RbNi₂As₂ (I4/mmm) | DFT-PBE (remark: without LO-TO splitting) | ω_max(Γ): 251 1/cm
hexagonal diamond Si (P6₃/mmc), +4.5% biaxial strain in the (0001) plane | EDIP (force field) (remark: without LO-TO splitting) | ω_max(Γ): 624 1/cm; vs experiment: unstrained Si (4-layer polytype, P63/mmc): highest zone-centre phonon 516 cm⁻¹ (powder, Raman at room temperature)
MoS₂, 2D sheet, +2.4% biaxial strain in its plane | BLYP (remark: without LO-TO splitting) | ω_max(Γ): 421 1/cm
cassiterite (SnO₂), at 5 GPa | rigid-ion Morse (force field) (remark: without LO-TO splitting) | ω_max(Γ): 887 1/cm; vs experiment: SnO2 (P42/mnm) at ambient pressure: highest zone-centre phonon 781 cm⁻¹ (Raman)
CrZrCN (P4/mmm) | PET-OMat-S (machine-learned potential) (remark: not the ground state; without LO-TO splitting) | ω_max(Γ): 598 1/cm
PdBi (P6₃/mmc) | DFT-PBE (remark: without LO-TO splitting) | ω_max(Γ): 169 1/cm
AgCuAl2 (P2/m), -1.2% biaxial strain in the (001) plane | DFT-PBE (remark: without LO-TO splitting) | ω_max(Γ): 314 1/cm
MoWO₅ (I4mm) | SevenNet-l3i5 (machine-learned potential) (remark: without LO-TO splitting) | ω_max(Γ): 985 1/cm
WMoS₂Se₂ (Pm) | SevenNet-l3i5+D3(BJ) (machine-learned potential) (remark: without LO-TO splitting) | ω_max(Γ): 416 1/cm
wurtzite BP, -1% biaxial strain in the (0001) plane | DFT (r2SCAN) (remark: without LO-TO splitting) | ω_max(Γ): 837 1/cm; vs experiment: unstrained BP (zinc blende, F-43m): highest zone-centre phonon 794 cm⁻¹ (300 K, Raman scattering)
ordered Sn₀.₂₅Si₀.₇₅ (Fmm2), +1.8% shear strain between [100] and [001] | DFT (LDA) (remark: without LO-TO splitting) | ω_max(Γ): 486 1/cm
cubic Mg₂Sn, at 2 GPa | DFT-PBE (remark: without LO-TO splitting) | ω_max(Γ): 223 1/cm; vs experiment: Mg2Sn (antifluorite, Fm-3m) at ambient pressure: highest zone-centre phonon 221 cm⁻¹ (ceramic, 300 K, Raman spectroscopy)
LaCuOS (P4/nmm), +1% biaxial strain in the (110) plane | DFT-PBE (remark: without LO-TO splitting) | ω_max(Γ): 453 1/cm
CuZnCr₄O₈ (I-4m2) | MACE-MPA-0 (machine-learned potential) (remark: doubtful; without LO-TO splitting) | ω_max(Γ): 602 1/cm
cubic BaTiO3 (Pm-3m) | DFT-PBEsol (remark: without LO-TO splitting) | ω_max(Γ): 467 1/cm; vs experiment: BaTiO3 (P4mm): highest zone-centre phonon 519 cm⁻¹ (polycrystal, Raman)
YAs (Fm-3m), on the lattice of YSb | PET-OMat-S (machine-learned potential) (remark: without LO-TO splitting) | ω_max(Γ): 99 1/cm
LaOF (R-3m), on the lattice of YOF | PET-OMat-S (machine-learned potential) (remark: without LO-TO splitting) | ω_max(Γ): 528 1/cm
α-LiAlO₂ (R-3m), +2.4% uniaxial strain along [1-100], other dimensions held | vdW-DF-C09 (remark: without LO-TO splitting) | ω_max(Γ): 709 1/cm
Al₂NP (P-6m2) | PBE+D3(BJ) (remark: without LO-TO splitting) | ω_max(Γ): 716 1/cm
Ca4PBiO (I4mm), on the lattice of Ca4AsBiO | MACE-MPA-0 (machine-learned potential) (remark: without LO-TO splitting) | ω_max(Γ): 343 1/cm
Ni₂NCl (P-4m2) | DFT (LDA) (remark: without LO-TO splitting) | ω_max(Γ): 759 1/cm
NiSi (Pmmn), at 12 GPa | GFN1-xTB (tight binding) (remark: doubtful: it relaxed to a cell whose proportions differ from the given one's by over 8%; without LO-TO splitting) | ω_max(Γ): 371 1/cm; vs experiment: NiSi (Pnma): highest zone-centre phonon 398 cm⁻¹ (film, Raman scattering at room temperature)
ω-Nb | DFT (r2SCAN) (remark: without LO-TO splitting) | ω_max(Γ): 198 1/cm
Hf₂SnO₆ (P-3m1), at 10 GPa | PET-MAD-S 1.6+D3(BJ) (machine-learned potential) (remark: without LO-TO splitting) | ω_max(Γ): 628 1/cm